Calculated properties

| Compound | Symmetry | System | Method | Remark | Result | measured |
|---|---|---|---|---|---|---|
| LiGaO2 | P41212 | - | optB88-vdW | - | enthalpy of formation -2.20 eV per atom | - |
| In5AlN6 | P-4m2 | +2.25% biaxial strain in the (001) plane, other dimensions held | PBE+D3(BJ) | - | computed Eg 0.00 eV | - |
| HfTiO4 | C2/m | - | DFT-PBE | - | computed smallest valence-to-conduction band gap at the same k-point 3.041 eV | - |
| Bi2MnFeO6 | R3 | +2% biaxial strain in the (0001) plane | DFT-PBEsol | - | density of states within about 0.2 eV of the Fermi energy 0.397 states/eV per atom; spin polarisation near the Fermi level -94.08 %; highest spin magnetic moment among all atomic sites 3.480 μB; E(ε) − E(0) 6.747 meV per atom; average in-plane stress (σxx + σyy)/2 (tensile > 0) 4.927 GPa | - |
| AlInGa2Sb4 | P-4m2 | -1% biaxial strain in the (100) plane | AM05 | doubtful: the gap is so narrow that the bands may be crossed or inverted | computed Eg 0.14 eV | - |
| Ge8S2Se5Te | Pm | -2% uniaxial strain along [100] | DFT (LDA) | - | hole effective mass (harmonic mean over directions) 0.484 m₀ | - |
| MnPtCo6 | P4/mmm | +2.25% shear strain between [001] and [100] | PET-OMat-S (machine-learned potential) | not the ground state | E(ε) − E(0) 2.200 meV per atom; shearing stress (τ) 2.664 GPa | - |
| ordered Sn0.5Si0.5O2 | C2 | at 1.5 GPa | PBEsol+D3(BJ) | - | me* 0.87 m₀ | - |
| AgTa3O8 | Pmmn | - | DFT-PBEsol | - | crystal density 7.737 g/cm³; mean nearest-neighbour (NN) spacing 1.913 angstrom; unit-cell parameter a 3.797 angstrom; b 8.717 angstrom; lattice constant c 10.10 angstrom; average nearest-neighbor distance at the 5-coordinate Ag site 2.410 angstrom | - |
| CsFeS2 | Immm | +1.5% uniaxial strain along [010] | DFT-r2SCAN | doubtful | me* 4.66 m₀ | - |
| BiFeO3 | R3c | - | PET-OMat-S (machine-learned potential) | not the ground state | V/N 12.9 Å³/atom | volume 12.47 Å³/atom (295 K, diffraction) |
| NaSnN | P63mc | - | PBE+D3+SOC | - | computed smallest valence-to-conduction band gap at the same k-point 1.318 eV | - |
| BN | Fmm2 | +4.5% biaxial strain in the (010) plane, other dimensions held | DFT (LDA) | without LO-TO splitting | highest phonon wavenumber at q = 0 (without LO–TO splitting) 1176 cm^-1 | unstrained BN (hexagonal, AA' stacking, P63/mmc): highest zone-centre phonon 1366 cm⁻¹ (Raman spectroscopy) |
| RuSi2 | Fm-3m | - | DFT-PBEsol | - | V/N 14.9 Å³/atom | - |
| InCo3BiS2 | R-3m | - | MACE-MPA-0 (machine-learned potential) | without LO-TO splitting | highest phonon wavenumber at q = 0 (without LO–TO splitting) 355 cm^-1 | - |
| In3GaAl2N6 | P3m1 | -2.4% biaxial strain in the (11-20) plane | DFT-PBEsol | - | V/N 12.7 Å³/atom | - |
| Ti2Si3C5 | P3m1 | +2.4% uniaxial strain along [1-100] | DFT-PBE | doubtful | me* 0.81 m₀ | - |
| rock-salt NbC | Fm-3m | - | DFT (LDA) | - | enthalpy of formation -0.66 eV per atom | formation enthalpy -140.6 kJ/mol (298.15 K) |
| In2BPSb2 | Imm2 | - | DFT-PBEsol | - | V/N 25.2 Å³/atom | - |
| Zn2SnGeO6 | R3 | -1.5% biaxial strain in the (0001) plane | SevenNet-l3i5 (machine-learned potential) | - | E(ε) − E(0) 5.730 meV per atom; average in-plane stress (σxx + σyy)/2 (tensile > 0) -5.719 GPa | - |
| CsCu2Br3 | Cmcm | - | HSEsol | - | computed smallest valence-to-conduction band gap at the same k-point 3.247 eV | optical gap 3.89 eV (powder, photoluminescence excitation peak at room temperature) |
| Ge2HfTiO6 | Fm-3m | - | DFT-HSE06 | - | computed smallest valence-to-conduction band gap at the same k-point 2.954 eV | - |
| Hf2TiMoSi4 | Pmmm | at 12 GPa | RPBE | - | density of states within about 0.2 eV of the Fermi energy 0.581 states/eV per atom | - |
| marcasite FeS2 | Pnnm | +1.6% uniaxial strain along [001], other dimensions held | DFT-r2SCAN | - | computed Eg 1.35 eV | - |
| PbZrTe3 | P4mm | - | SCAN | doubtful | me* 0.52 m₀ | - |
| MgZn2O3 | Cm | Cm order with 44% unlike pairs | PBEsol+U | doubtful: it includes the strain energy of another functional's geometry | E − E(Cm order, 50% unlike pairs) 0.717 meV per atom | - |
| HfSnTe4 | Imma | - | PET-OMAD-S (machine-learned potential) | - | V/N 31.2 Å³/atom | - |
| LaLuO3 | P3m1 | - | DFT-PBEsol | - | εs 21.2 | LaLuO3 (perovskite, Pnma): static permittivity 22 (single crystal) |
| ZnS | P6422 | - | Stillinger-Weber (force field) | doubtful: it relaxed to a cell whose proportions differ from the given one's by over 8% | V/N 18.5 Å³/atom | ZnS (8-layer polytype, P63mc): volume 19.71 Å³/atom (diffraction) |
| SiGe3N4O2 | P1 | +0.8% uniaxial strain along [010] | DFT-PBE | - | me* 0.37 m₀ | - |
| RuMnAl2 | P4/mmm | - | DFT-PBEsol | doubtful | magnetization M 0.60 Bohr magnetons per atom | - |
| InTe | Pm-3m | - | DFT-r2SCAN | - | energy relative to the rock-salt phase 287.4 meV per atom | - |